Computed values

| formula | space group | method | volume [Å³/atom] | lab value |
|---|---|---|---|---|
| Cs₂F₄OTi | Cmcm, no. 63 | r2SCAN | 20.9 | - |
| C₅H₆AgClN₂O₄ | P-1, no. 2 | r²SCAN+rVV10 | 10.7 | volume 11.17 Å³/atom (113 K, diffraction) |
| Au₅InMg₆ | Immm, no. 71 | r2SCAN | 18.2 | - |
| PdPtY₃ | P-1, no. 2 | r2SCAN | 25.7 | - |
| Cl₆H₂Re | C2/c, no. 15 | r²SCAN+rVV10 | 21.9 | - |
| CuAlSe₂ (copper aluminum diselenide) | P4₂/m, no. 84 | r²SCAN+rVV10 | 25.0 | CuAlSe2 (I-42d): volume 21.54 Å³/atom (diffraction) |
| Co₆LaY | R3m, no. 160 | r2SCAN | 15.3 | - |
| Ag₂Ca₄Pd | R-3m, no. 166 | r2SCAN | 27.3 | - |
| NaInSnBr4 | P21/m | r²SCAN+rVV10 | 32.5 | - |
| CeAcPa2O8 | I-4m2 | r2SCAN | 14.3 | - |
| F₆Ga₂Si | Fm-3m, no. 225 | r2SCAN | 14.7 | - |
| Mo₂PdRu | I4/mmm, no. 139 | r2SCAN | 14.7 | - |